First-principles data

When ZnHg₃CdTe₅ [Imm2, No. 44] (under 2 GPa pressure) is calculated with DFT (LDA), the volume per atom is 31.2 A^3/atom.

When GaSbAs₂ [R-3m, No. 166] is calculated with SOGGA, the volume per atom is 20.8 A^3/atom.

When ordered Ga₀.₄Al₀.₆As [R3m, No. 160] (under 4 GPa pressure) is calculated with GFN1-xTB (tight binding), the volume per atom is 21.4 A^3/atom.

When Cd₂Mg₂STe₃ [Cm, No. 8] (under 0.5 GPa pressure) is calculated with hybrid DFT (HSE06), the volume per atom is 31.2 A^3/atom.

We ran hybrid DFT (HSE06) on BiKCsF₆ [P3m1, No. 156] and found that its volume per atom is 19.7 A^3/atom.

When Cd₃Pd [Fmmm, No. 69] is calculated with DFT (r2SCAN), the volume per atom is 18.5 A^3/atom.

When Nb₂ScLuO₈ [Cm, No. 8] is calculated with hybrid DFT (HSE06), the volume per atom is 14.2 A^3/atom.

When rocksalt AlN (-1.5% (111) biaxial strain) is calculated with DFT (r2SCAN), the volume per atom is 8.0 A^3/atom. Experimentally, unstrained AlN (P63mc) has a volume of 10.43 Å³/atom (diffraction).

When Ca6SiGeO2 [Fm-3m] is calculated with BEEF-vdW, the volume per atom is 21.4 A^3/atom.

When rhombohedral graphite (C) [R-3m] (+1% uniaxial strain along [11-20]) is calculated with SCAN+rVV10, the volume per atom is 8.8 A^3/atom. Experiment gives unstrained C (R-3m) a volume of 8.74 Å³/atom (diffraction).

We ran DFT (r2SCAN) on B2NP [P-4m2] (+1% uniaxial strain along [001]) and found that its volume per atom is 8.8 A^3/atom.

We ran r2SCAN+D3(BJ) on TaSc₃O [Pm-3m, No. 221] and found that its volume per atom is 17.0 A^3/atom.

When ordered Zn₀.₂Cd₀.₈Se [R3m, No. 160] is calculated with DFT (r2SCAN), the volume per atom is 27.6 A^3/atom.

We ran DFT (r2SCAN) on In3GaTeSe2S [Pm] and found that its volume per atom is 27.5 A^3/atom.

We ran MEAM (force field) on NiMn [Pmmn, No. 59] and found that its volume per atom is 11.7 A^3/atom. Experiment gives NiMn (P4/mmm) a volume of 11.89 Å³/atom (diffraction).

We ran DFT-PBEsol on γ′-AlNi₃ (+3.6% (110) biaxial strain) and found that its volume per atom is 11.5 A^3/atom.

We ran PET-MAD-S 1.6 (machine-learned potential) on Si₂CGe [Fmm2, No. 42] and found that its volume per atom is 16.3 A^3/atom.

When 2H-WSe2 [P63/mmc] is calculated with r2SCAN+rVV10, the volume per atom is 20.7 A^3/atom. In the lab, it shows a volume of 20.15 Å³/atom (diffraction).

When SnPdScMg [F-43m, No. 216] is calculated with AM05, the volume per atom is 18.9 A^3/atom.

We ran r2SCAN+rVV10 on Ga2Se2Te [R-3m] (-0.5% biaxial strain in the (0001) plane) and found that its volume per atom is 23.5 A^3/atom. In experiments on unstrained Ga2Se2Te (I41md), the volume is 28.26 Å³/atom (diffraction).

When MgC₂ [P4₂/mnm, No. 136] (+0.5% (001) biaxial strain) is calculated with DFT-PBEsol, the volume per atom is 12.7 A^3/atom.

When MoNbSi₄ [C2/m, No. 12] (under 4.5 GPa pressure) is calculated with hybrid DFT (HSE06), the volume per atom is 13.6 A^3/atom.

When CuPd₂Sc [P4/mmm, No. 123] is calculated with DFT-PBEsol, the volume per atom is 14.7 A^3/atom.

When ZrKRb₂OF₅ [I4mm, No. 107] is calculated with r2SCAN+D3(BJ)-ATM, the volume per atom is 18.9 A^3/atom.